{"compound": "8H-silicon carbide", "system": "300 K", "lab value": "SiC (6H, P63mc): thermal conductivity 4.9 W/(cm K) (293 K, doping 1e17 cm-3)", "method": "DFT (r2SCAN)", "phonon thermal conductivity (κph) [W/m-K]": 350, "κ_lat without phonon-isotope scattering [W/m-K]": 400, "κL at 100 nm grain size [W/m-K]": 86, "thermal diffusivity α (lattice only) [mm²/s]": 170, "isochoric heat capacity per unit volume [MJ/(m³ K)]": 2.14, "anharmonic phonon linewidth as a percentage of phonon frequency (weighted by heat capacity)": 0.13}
{"compound": "ordered Hg₀.₇₅Cd₀.₂₅S", "space_group": "I-42m, No. 121", "system": "hole transport", "method": "HSE06+SOC", "max. power factor/τ (T = 300 K) [×10¹⁰ W/(m K² s)]": 14, "max. power factor/τ (T = 600 K) [×10¹⁰ W/(m K² s)]": 38, "max. power factor/τ (T = 900 K) [×10¹⁰ W/(m K² s)]": 68}
{"compound": "CuAl2-type NiTa₂", "method": "PBEsol+SOC", "temperature coefficient of resistance (TCR) at 300 K [% per K]": 0.36, "ρ(77 K) [μΩ cm]": 9.0, "electrical resistivity ρ at 300 K of a 8 nm wire oriented along the most favourable of the three axes [μΩ cm]": 46, "electronic mean free path λ at T = 300 K weighted by contribution to the current [nm]": 2.3, "Drude lifetime τD at T = 300 K [fs]": 6.8, "Wiedemann–Franz estimate of κe at T = 300 K [W/m-K]": 14}
{"compound": "ScSi4B18C", "space_group": "C2/m", "system": "electrons", "method": "r2SCAN+SOC", "remark": "The undoped crystal's own electrons and holes change the coefficient by 10 μV/K or more up to 10¹⁸ per cm³ at 900 K, and the second set's often at heavier doping and lower temperature too. Those values hang on the gap, and on giving electrons and holes the same relaxation time. r2SCAN usually makes a gap too narrow", "S (300 K, doping 1e+18 cm⁻³) [uV/K]": -463, "S (300 K, doping 1e+19 cm⁻³) [uV/K]": -271, "S (300 K, doping 1e+20 cm⁻³) [uV/K]": -120, "S (300 K, doping 1e+21 cm⁻³) [uV/K]": -63}
{"compound": "ordered WSe₀.₅S₁.₅", "space_group": "Pm, No. 6", "method": "r2SCAN and r2SCAN+rVV10", "remark": "signs depend on the cell's orientation", "EO coefficient r31 [pm/V]": 0.02, "EO coefficient r13 [pm/V]": 0.01, "EO coefficient r53 [pm/V]": 0.01, "EO coefficient r23 [pm/V]": 0.01}
{"compound": "ordered Hg₀.₂₅Cd₀.₇₅Te", "space_group": "P-43m, No. 215", "method": "r2SCAN and r2SCAN+rVV10", "largest ωLO among the polar modes [1/cm]": 161}
{"compound": "CaBiO3", "space_group": "P21/c", "method": "DFT (r2SCAN)", "remark": "has imaginary modes; without LO-TO splitting", "maximum zone-center phonon frequency (no LO-TO splitting) [1/cm]": 573}
{"compound": "calcium ruthenium trioxide (CaRuO₃)", "space_group": "Pnma, No. 62", "method": "DFT (r2SCAN)", "average linear coefficient of thermal expansion (CTE) at 100 K [10⁻⁶/K]": 3.0, "average linear coefficient of thermal expansion (CTE) at 200 K [10⁻⁶/K]": 6.8, "average linear coefficient of thermal expansion (CTE) at 300 K [10⁻⁶/K]": 8.6, "average linear coefficient of thermal expansion (CTE) at 400 K [10⁻⁶/K]": 9.5, "average linear coefficient of thermal expansion (CTE) at 500 K [10⁻⁶/K]": 10.0, "average linear coefficient of thermal expansion (CTE) at 700 K [10⁻⁶/K]": 10.5}
{"compound": "Ga3PSe3", "space_group": "Pmn21", "system": "at 600 K", "method": "DFT (r2SCAN)", "100 × F_cubic/F_harmonic at classical thermal displacements": 24, "percentage contribution of four-phonon processes to the scattering of heat-carrying phonons": 22, "wave-like tunneling share of κL in percent": 4}
{"compound": "Au5Sn", "space_group": "R32", "method": "PBEsol+SOC", "Tc with μ* = 0.10 [K]": 0.66, "Tc with μ* = 0.16 [K]": 0.17}
{"compound": "InGeSe₃", "space_group": "P-31m, No. 162", "system": "conduction electrons", "method": "r2SCAN+SOC", "S (900 K, doping 1e+18 cm⁻³) [uV/K]": -394, "S (900 K, doping 1e+19 cm⁻³) [uV/K]": -210, "S (900 K, doping 1e+20 cm⁻³) [uV/K]": -92}
{"compound": "β-VSr₂O₄", "lab value": "VSr2O4 (I4/mmm): volume 13.22 Å³/atom (diffraction)", "method": "r2SCAN+U", "cell volume per atom [Å³/atom]": 15}